At the r2SCAN+rVV10 level, monoclinic Cu2NiN2F4 in P2/m shows a bulk modulus of 46 GPa.
At the r2SCAN+U level, triclinic NiGeRuO5 in P-1 shows a magnetic moment of 0.00 μB/atom.
At the DFT-r2SCAN level, cristobalite-like boron orthophosphate shows an electronic permittivity by r2SCAN of 2.53. Experimentally, it has an electronic permittivity of 2.7 (tetragonal I-4, single crystal, in the basal plane, 300 K, FTIR reflectivity).
According to r2SCAN+rVV10, Sn3Se5 in C2/m has a density of 5.81 g/cm³, an energy above competing phases of 37 meV/atom, a cohesive energy of 3.40 eV/atom and a states at Fermi level of 0.32 per eV per atom.
At the DFT-r2SCAN level, Re5Os4B in P63/mmc shows a volume of 13.6 Å³/atom.
At the r2SCAN+U level, orthorhombic CoFeO(PO4) in Pnma shows a shear modulus of 55 GPa and a Young's modulus of 147 GPa.
According to DFT-r2SCAN, triclinic Rb8Sr6Lu6SnTe7O42 in P-1 has a volume of 13.8 Å³/atom.
According to DFT-PBEsol, tetragonal Li2SrNiCuN2 in I-4m2 has a magnetic moment of 0.00 μB/atom.
At the DFT-HSE06 level, BaLaV2O6 in P4/nmm (remark: the magnetic order is undecided) shows a largest atomic moment of 1.45 μB, a magnetisation of 0.00 T and a lead of parallel spins over the best other order of -9 meV per magnetic atom.
At the DFT-r2SCAN level, NaPd2 in Fd-3m shows a density of 7.37 g/cm³, a cohesive energy of 3.27 eV/atom and a states at Fermi level of 0.505 per eV per atom.
At the DFT-r2SCAN level, triclinic Ag2CdGeO4 in P-1 shows a density of 7.23 g/cm³, an energy above competing phases of 15 meV/atom and a cohesive energy of 3.83 eV/atom.
According to DFT-r2SCAN, cubic VBe3 in Pm-3m has a magnetic moment of 0.00 μB/atom.
At the DFT-r2SCAN level, monoclinic Cs2K2LiInSn3 in Cc shows a computed band gap of 0.80 eV.
According to HSE06 with spin-orbit coupling, monoclinic ordered Sn0.5Ge0.5S in P2_1 has a computed band gap of 2.08 eV.
At the DFT-r2SCAN level, orthorhombic BaCaPd2O5 in Cmc2_1 shows a density of 6.35 g/cm³, an energy above competing phases of 26 meV/atom and a cohesive energy of 4.72 eV/atom.
At the r2SCANh level, orthorhombic Li2FeF4 in Pbam shows a volume of 10.6 Å³/atom.
At the r2SCAN+rVV10 level, orthorhombic Ca3AlSb3 in Pnma shows a density of 4.15 g/cm³, an energy above competing phases of -14 meV/atom and a cohesive energy of 3.70 eV/atom. In the lab, it shows a density of 4.14 g/cm³ (theoretical density from unit cell).
According to r2SCAN+rVV10, monoclinic BiP2O6F in P2_1/c has a formation energy of -2.28 eV/atom.
At the DFT-r2SCAN level, orthorhombic SrMg2O3 in Immm shows a density of 4.18 g/cm³ and a cohesive energy of 5.19 eV/atom.
At the DFT-r2SCAN level, CsAl2I7 in Pnma shows a density of 3.87 g/cm³, an energy above competing phases of 28 meV/atom and a cohesive energy of 2.67 eV/atom.
At the r2SCAN+U level, triclinic Co2Au2O5 in P-1 shows a density of 9.01 g/cm³, an energy above competing phases of 155 meV/atom and a states at Fermi level of 0.18 per eV per atom.
According to DFT (LDA), triclinic MoB2O6 in P1 (compare: mixture) has a computed band gap in LDA of 2.37 eV.
At the DFT-r2SCAN level, monoclinic Sr7LaSc2V6O24 in C2/m shows a computed band gap of 0.00 eV.
According to DFT-r2SCAN, Sr3RuSb3 in C2/m has a magnetic moment of 0.00 μB/atom.
At the DFT-r2SCAN level, orthorhombic Cr4AlB4 in Immm shows a formation energy of -0.42 eV/atom.
According to DFT-r2SCAN, FeF4 in P21212 has a magnetic moment of 0.00 μB/atom.
At the DFT-r2SCAN level, trigonal Ti4B2N in P-3m1 shows a volume of 11.7 Å³/atom.
At the DFT-r2SCAN level, LaCrCoSi2 in P4/nmm shows a magnetic moment of 0.00 μB/atom.
According to DFT-r2SCAN, monoclinic Cu6ZnSn in P2_1/m has a magnetic moment of 0.00 μB/atom.
At the DFT-r2SCAN level, triclinic YSiB2O5N in P-1 shows a magnetic moment of 0.00 μB/atom.
According to PBEsol+DMFT at 600 K with a fixed double counting, paramagnetic, cubic FeRhBe2 in Fm-3m (double counting: fixed, bands: pbesol, kelvin: 600) has a paramagnet's gap by DMFT of 0.0 eV, a mass enhancement by DMFT of 2.91, an electronic heat capacity coefficient γ by DMFT, per formula unit of 40.5 mJ/(mol K²), a paramagnet's largest lasting local moment along one axis by DMFT of 1.64 μB and a largest instantaneous local moment along one axis by DMFT of 2.15 μB.
At the DFT-r2SCAN level, orthorhombic Ba2AsN3(100) in Cmcm shows an ionization potential of 1.73 eV.